Computed values

Calculations on RaCd2P2 (space group I4/mmm) with LC-ωPBE yield a calculated max. energy gap near E<sub>F</sub> of 5.065 eV and a calculated gap between the highest occupied and lowest unoccupied levels of 5.065 eV. With HSE06, we obtain for a neutral copper vacancy in Cu<sub>6</sub>Ag (space group #148) (28-atom cell, Cu-rich growth conditions) (remark: doubtful: it includes the strain energy of another functional's geometry) a formation energy of 0.91 eV. Calculations on Mo<sub>4</sub>Ta<sub>2</sub>BC<sub>3</sub> (space group #38) with r²SCAN yield a ΔE<sub>f</sub> of 0.02 eV per atom. With HISS, we obtain for a 2D form of SnTi<sub>2</sub>Hf<sub>2</sub>S<sub>10</sub> a calculated max. energy gap near E<sub>F</sub> of 1.900 eV and a calculated gap between the highest occupied and lowest unoccupied levels of 1.900 eV. With PET-OMat-S (machine-learned potential), we obtain for Si<sub>8</sub>Ge<sub>5</sub>CSn<sub>2</sub> (space group #6) a bulk modulus of 70 GPa. Calculations on Zn<sub>11</sub>CaBa<sub>2</sub> (space group #71) with PBEsol yield a ΔE<sub>f</sub> of -0.16 eV per atom. With LDA, we obtain for a slab model of the (110) surface of InCuAuY (t ≈ 10 Å, outermost Au atoms replaced with Cd) a work function φ of 3.97 eV. Calculations on HgTe (space group P42/mnm) with PBEsol yield an atomic volume of 36.7 Å³ per atom. Measurements on HgTe (F-43m) find a volume of 34.01 Å³/atom (diffraction). Calculations on a 2D form of ScSCl (space group #59) (layer number N = 1) with GW (G0W0@r2SCAN) yield a calculated electronic band gap of 4.43 eV. Calculations on SnTiSSe<sub>3</sub> (space group #8) with r2SCAN+D3(BJ) yield a mean interlayer distance of 6.066 Å. With rVV10, we obtain for Ag<sub>3</sub>Pd<sub>5</sub> (space group #65) an electronic density of states near the Fermi level (within about 0.4 eV) of 0.886 states/eV per atom. With r²SCAN, we obtain for Pt<sub>4</sub>Ca<sub>3</sub>Si<sub>2</sub>(010) (space group #12) (8.5 Å slab) an average nearest-neighbour interatomic distance of 2.514 Å, an extent of the slab's atomic coordinates along the surface normal of 6.511 Å and a shortest interatomic distance d<sub>min</sub> of 2.304 Å. With r²SCAN, we obtain for selenium-site antimony in ordered Mg<sub>0.25</sub>Cd<sub>0.75</sub>Se (space group #215) (1/16 substitution) a substitution energy E<sub>sub</sub> of 2.88 eV. With PBEsol+SOC, we obtain for a slab model of the (110) surface of PtLa (t ≈ 13 Å, outermost La atoms replaced with Sc) a calculated electronic band gap of 0.00 eV. Calculations on Mo<sub>2</sub>ZrO<sub>8</sub> (space group #164) with r2SCAN+D3(BJ) yield a C<sub>13</sub> of 25.04 GPa and a C<sub>33</sub> of 11.93 GPa. With r2SCAN+D3(BJ), we obtain for Te substituting for As (next to 3 Sb) in BiSbAs2 (space group R3m) (1 in 14) an electronic density of states near the Fermi level (within about 0.4 eV) of 0.263 states/eV per atom. With PET-MAD-S 1.6 (machine-learned potential), we obtain for Pb substituting for Sn in La3NiSn (space group P63/mmc) (1 in 6) a substitution energy E<sub>sub</sub> of 0.13 eV. Calculations on the (001) surface of MnAu5Cu6 (space group Immm) (11.8 Å film) with HSE06 yield an electronic density of states near the Fermi level (within about 0.2 eV) of 0.270 states/eV per atom, a near-E<sub>F</sub> spin polarization of -0.55 % and a largest atomic spin magnetic moment of 4.405 Bohr magnetons. Calculations on boron-site cobalt in wurtzite BP (1/24 substitution) with r²SCAN yield a substitution energy E<sub>sub</sub> of 2.71 eV. With EV93, we obtain for the (110) surface of VMn2Zn (space group P4/mmm) (6.2 Å film) (remark: doubtful) an electronic density of states near the Fermi level (within about 0.2 eV) of 0.738 states/eV per atom, a near-E<sub>F</sub> spin polarization of -38.28 % and a largest atomic spin magnetic moment of 2.981 Bohr magnetons. Calculations on NbTi<sub>5</sub>CN<sub>5</sub> (space group #156) with r2SCAN+D3(BJ) yield an electronic density of states near the Fermi level (within about 0.4 eV) of 0.362 states/eV per atom. With PBEsol, we obtain for AlNiRu(001) (space group #63) (5.7 Å slab) a surface energy γ of 2.29 J/m². Calculations on magnesium-site zinc in Rh<sub>3</sub>MnMg<sub>2</sub> (space group #123) (1/8 substitution) with r²SCAN yield an electronic density of states near the Fermi level (within about 0.4 eV) of 0.673 states/eV per atom, a total spin magnetic moment of the cell of 0.091 Bohr magnetons and a largest atomic spin magnetic moment of 3.910 Bohr magnetons. With PBEsol+DMFT, we obtain for chromium-site nickel in ZnCrZr<sub>2</sub> (space group #123) (1/8 substitution) a largest lasting magnetic moment of any d shell in the paramagnetic regime of 2.734 Bohr magnetons and a largest instantaneous d-shell moment m<sub>inst</sub> of 3.204 Bohr magnetons. Calculations on magnesium-site yttrium in chalcopyrite MgGeP<sub>2</sub> (1/8 substitution) with HSE06 yield a calculated max. energy gap near E<sub>F</sub> of 1.913 eV and a calculated gap between the highest occupied and lowest unoccupied levels of 0.000 eV. In experiments on undoped MgGeP2 (sphalerite, F-43m), the band gap is 2.0 eV. With r²SCAN, we obtain for germanium-site iron in Co<sub>2</sub>MnGe (space group #225) (1/8 substitution) a substitution energy E<sub>sub</sub> of 0.40 eV. Calculations on sulfur-site antimony (site 1 of 6) in In<sub>2</sub>Na<sub>2</sub>SiS<sub>6</sub> (space group #9) (1/24 substitution) with r²SCAN yield a total spin magnetic moment of the cell of 1 Bohr magnetons and a largest atomic spin magnetic moment of 0.429 Bohr magnetons. Calculations on a neutral native iridium interstitial in AuIr<sub>2</sub>Ti<sub>2</sub> (space group #127) (pure-element reservoirs, 30-atom supercell) with LDA (remark: doubtful: it includes the strain energy of another functional's geometry) yield a formation energy of 1.93 eV. With PBEsol, we obtain for selenium-site phosphorus (site 2 of 2) in ordered Cd<sub>0.5</sub>Zn<sub>0.5</sub>S<sub>0.25</sub>Se<sub>0.75</sub> (space group #38) (1/12 substitution) a calculated max. energy gap near E<sub>F</sub> of 0.702 eV and a calculated gap between the highest occupied and lowest unoccupied levels of 0.000 eV. With r²SCAN, we obtain for AlAg<sub>2</sub>Y<sub>3</sub> (space group #123) an electronic density of states near the Fermi level (within about 0.4 eV) of 0.621 states/eV per atom. With PET-OMAD-S (machine-learned potential), we obtain for CaLa2Ir (space group R-3m) a C<sub>44</sub> of 6.29 GPa, a ν<sub>VRH</sub> of 0.391, a longitudinal sound velocity v<sub>l</sub> (polycrystalline) of 2.145 km s⁻¹, a polycrystalline shear wave velocity of 0.908 km s⁻¹ and a Debye temperature (elastic) of 92.92 K. With MS0, we obtain for Si substituting for Mg in ilmenite-type MgGeO3 (space group R-3) (1 in 8) a calculated max. energy gap near E<sub>F</sub> of 2.951 eV and a calculated gap between the highest occupied and lowest unoccupied levels of 1.639 eV. When undoped MgGeO3 (Pbca) is measured, the optical gap is 5.68 eV (polycrystal, 295 K, diffuse reflectance).